Computed values

compound; symmetry; case; measured; functional; remark; net magnetic moment μ [μB/atom]
orthorhombic MnCoB2; Pmc21; at 4 GPa; Co0.5Mn0.5B (alloy, Pnma) at ambient pressure: saturation moment per atom 0.4245 μB (VSM); HSE06; doubtful: the cell isn't fully relaxed; 1.17
FeIr2Zn; P4/mmm; +3% biaxial strain in the (001) plane; -; optB88-vdW; -; 0.00
MnF3; Pm-3m; spins alternating (110) planes; -; PBEsol; -; 0.00
Mn3FeCo2Ni6; Pmm2; +1% biaxial strain in the (001) plane; -; PBEsol; -; 1.34
hexagonal NpPd3; P63/mmc; -; -; optPBE-vdW; -; 0.85
tetragonal Co3RuNi4; P4/mmm; -; -; r2SCAN; -; 1.12
rhombohedral MoAgCl6; R-3; +1% uniaxial strain along [1-100]; -; r2SCAN; -; 0.12
MnCu5Sb; P4/mmm; -; -; r2SCAN; -; 0.63
cubic Cr2As; Fm-3m; -; -; PBEsol; not the ground state; 1.33
triclinic CuMnO2; P-1; +2% biaxial strain in the (001) plane, other dimensions held; -; SCAN; -; 0.00
MnFe3; P4/mmm; -; -; LDA; -; 1.72
tetragonal TaCoRh6; P4/mmm; -; -; LDA; -; 0.33
ZnNi5; Cmmm; +1.5% uniaxial strain along [100]; -; r2SCAN; -; 0.43
Co2Ag2Cu; I4mm; -; -; AM05; -; 0.63
rhombohedral CdIrF6; R-3; on the lattice of HgIrF6; -; TM; -; 0.12
tetragonal RuTiTaO6; P42nm; -; -; PBEsol+SOC; -; 0.11
cubic Rb2LiNiF6; Fm-3m; spins alternating (111) planes; -; r2SCAN; -; 0.00
triclinic C6H8Cl6Cu2N4; P-1; -1.6% biaxial strain in the (001) plane; -; SOGGA11; not the ground state; 0.08
MoSn2O6; P42/mnm; -; -; HLE17; -; 0.22
monoclinic LiFeI4; P2/m; spins ferromagnetic; -; MS1; -; 0.83
tetragonal Ir2CoCuAl2; P4mm; -; -; PBEsol; -; 0.04
MnFeF6; R-3; -; -; PBEsol; not the ground state; 0.98
rhombohedral NiGeO3; R32; R32 order with 75% unlike pairs; -; r2SCAN+rVV10; -; 0.40
monoclinic C8H5NiS5; P21; at 1.5 GPa; -; PBEsol+SOC; -; 0.05
rhombohedral CsRb3Gd4O8; R-3m; -; -; PBEsol; -; 1.75
Fe3Ni; Cmmm; -; -; LDA; -; 1.68
trigonal Ba3Fe3Si2TaO14; P321; spins 120° order; -; LC-ωPBE; -; 0.00
trigonal Co7SnAl4; P-3m1; -; -; r2SCAN; -; 0.80
tetragonal CrRh4CuAl2; P4/mmm; -; -; r2SCAN; -; 0.29
CoPt3; Pm-3m; spins parallel; Co0.25Pt0.75 (Pm-3m): saturation moment per atom 0.7 μB; PBEsol; -; 0.71
ErZrCo2; Fm-3m; -; -; HSE06; -; 1.09
trigonal Zr2TiVS8; P-3m1; at 2 GPa; -; BEEF-vdW; -; 0.08